Ca3ZnCr8O16 (space group P-4m2)
functional: r2SCAN+U
volume: 11.4 Å³ per atom

CaIn2N2 (space group R-3m)
functional: DFT (r2SCAN)
density: 6.27 g/cm³
cohesive energy: 3.78 eV/atom
states at Fermi level: 0.00 per eV per atom

Y2BiO3Br3 (space group C2/m)
functional: hybrid DFT (HSE06)
theoretical band gap: 4.83 eV

HfMoSi (space group Pnma)
functional: DFT (r2SCAN)
volume: 16.4 Å³ per atom

Cs3AuO3 (space group C2/m)
functional: DFT (r2SCAN)
electronic permittivity by r2SCAN: 3.79

MnFeSiN3 (space group P21)
functional: DFT (r2SCAN)
theoretical least direct gap: 0.59 eV

LiCoP2O7 (space group P21)
functional: r2SCAN+U
density: 3.13 g/cm³
energy above competing phases: 6 meV/atom

Mg2NiF6 (space group P-31m)
functional: r2SCAN+U
density: 3.81 g/cm³
energy above competing phases: 46 meV/atom

LuTeCl (space group P3m1)
functional: r2SCAN+rVV10
net magnetic moment: 0.00 μB per atom

BaSrThO4 (space group Cmc21)
functional: DFT (r2SCAN)
net magnetic moment: 0.00 μB per atom

RbAs4O6I (space group P6/mmm)
functional: r2SCAN+rVV10
formation energy: -1.41 eV per atom

CaRe2B6 (space group Immm)
functional: DFT (PBE)
shear modulus: 155 GPa
Young's modulus: 383 GPa

LuOBr (space group P4/nmm)
functional: r2SCAN+D4
volume: 19.8 Å³ per atom
experiment: volume 19.73 Å³/atom (293 K, diffraction)

K2TlBiCl6 (space group P21)
functional: hybrid DFT (HSE06)
theoretical least direct gap: 4.88 eV

ilmenite AgBiO3
functional: r2SCAN+rVV10
shear modulus: 15 GPa
Young's modulus: 42 GPa

CdSbO3 (space group R3)
functional: r2SCAN+D4
formation energy: -1.39 eV per atom